Computed values

| Formula | Symmetry | System | expt. | Method | Remark | Result |
|---|---|---|---|---|---|---|
| trigonal Rh₄NiFe₅ | #156 | - | - | r²SCAN+rVV10 | - | D(E) averaged from about 0.2 eV below to about 0.2 eV above E_F 1.108 states/eV per atom; spin polarization P close to the Fermi level -37.17 %; maximum atom-resolved spin moment 3.111 μB |
| TaCo2 | Fd-3m | - | - | PBEsol | doubtful | D(E) averaged from about 0.2 eV below to about 0.2 eV above E_F 1.399 states/eV per atom |
| BaNiS2O8 | R-3 | on the lattice of BaNiSe2O8 | - | PBEsol | - | maximum atom-resolved spin moment 1.635 μB; median of the optical transition energies 10.12 eV |
| trigonal Au₂Al₃ | #164 | - | - | EAM (force field) | - | single-crystal elastic constant C11 53.16 GPa; single-crystal elastic constant C12 94.32 GPa; single-crystal elastic constant C13 61.29 GPa; single-crystal elastic constant C33 144.1 GPa; single-crystal elastic constant C44 -4.58 GPa |
| K2AgCoCl6 | P-3m1 | - | - | r2SCAN | - | E_f -1.3 eV per atom |
| orthorhombic CdPbMg₂O₄ | #25 | - | - | LDA | - | electron band mass 0.48 mₑ |
| cubic V₂MoFe | #225 | - | - | r²SCAN+rVV10 | - | D(E) averaged from about 0.2 eV below to about 0.2 eV above E_F 0.391 states/eV per atom |
| tetragonal yttrium tantalate (YTaO₄) | #115 | - | YTaO4 (C2/c): optical gap = 5.0 eV (single crystal, absorption edge from Tauc plots of polarized transmittance) | WC | - | theoretical lowest direct bandgap 2.788 eV |
| A15 V₃Pb | - | - | - | PBEsol | - | E_f 0.2 eV per atom |
| tetragonal manganese mononitride (MnN) | #139 | -1% biaxial strain in the (001) plane | unstrained MnN (theta-MnN, tetragonally distorted NaCl type, I4/mmm): ordered moment = 3.3 μB (for Mn, 300 K, neutron powder diffraction) | r2SCAN | - | D(E) averaged from about 0.4 eV below to about 0.4 eV above E_F 0.302 states/eV per atom; maximum atom-resolved spin moment 3.418 μB; μ_orb of the most magnetic element -0.006 μB; strain energy 2.416 meV per atom; avg. in-plane stress (+ = tension) -4.526 GPa |
| TaMo2Te6 | C2/m | - | - | rVV10 | - | E_f -0.2 eV per atom |
| monoclinic Pb₃ZrTiSnO₉ | #8 | - | - | HSE06 | - | theoretical band-gap energy 3.7 eV |
| rhombohedral Cs₄HgP₂ | #166 | - | - | B3LYP | - | theoretical lowest direct bandgap 2.055 eV |
| La9Co2NiBi3 | P-3m1 | - | - | MS-PBEl | - | theoretical band-gap energy 0.0 eV |
| tetragonal MoRh₆Sn | #123 | +1% biaxial strain in the (001) plane | - | r2SCAN | - | out-of-plane strain normal to (001) -0.984 % |
| monoclinic Fe₂Pd₈Ni | #12 | - | - | EAM (force field) | - | K_0 191 GPa |
| Au7Cu | Fmmm | - | - | r2SCAN | - | D(E) averaged from about 0.2 eV below to about 0.2 eV above E_F 0.266 states/eV per atom; Voigt–Reuss–Hill shear modulus 18.27 GPa; aggregate Young's modulus Y (VRH) 52.72 GPa; Poisson's ratio ν_H in the Hill approximation 0.443; polycrystalline P-wave velocity 3.169 km s⁻¹; polycrystalline transverse sound velocity 1.015 km s⁻¹ |
| rhombohedral Ir₃PtAg | #160 | at 2.5 GPa | - | r2SCAN | - | volume 15 A^3/atom |
| tetragonal Ta₄N₅ | #87 | -4.5% uniaxial strain along [100], other dimensions held | - | r2SCAN | doubtful | strain energy 48.72 meV per atom |
| Hf2Ti4NiSb | Pm | +1.6% biaxial strain in the (100) plane, other dimensions held | - | CHGNet 0.3.0 (machine-learned potential) | - | strain energy 8.464 meV per atom; avg. in-plane stress (+ = tension) 4.384 GPa |
| trigonal NiGeS₃ | #162 | - | - | LDA | - | total magnetic moment per atom 0.0 μ_B/atom |
| orthorhombic HfCuGa₂ | #63 | - | - | SevenNet-0 (machine-learned potential) | - | volume 16 A^3/atom |
| Ni7PtSn8 | P-3m1 | - | - | HSE06 | - | volume 17 A^3/atom |
| tetragonal Au₅In₂Sn | #139 | - | - | PET-OMat-S (machine-learned potential) | without LO-TO splitting | maximum zone-center phonon frequency (no LO-TO splitting) 187 cm^-1 |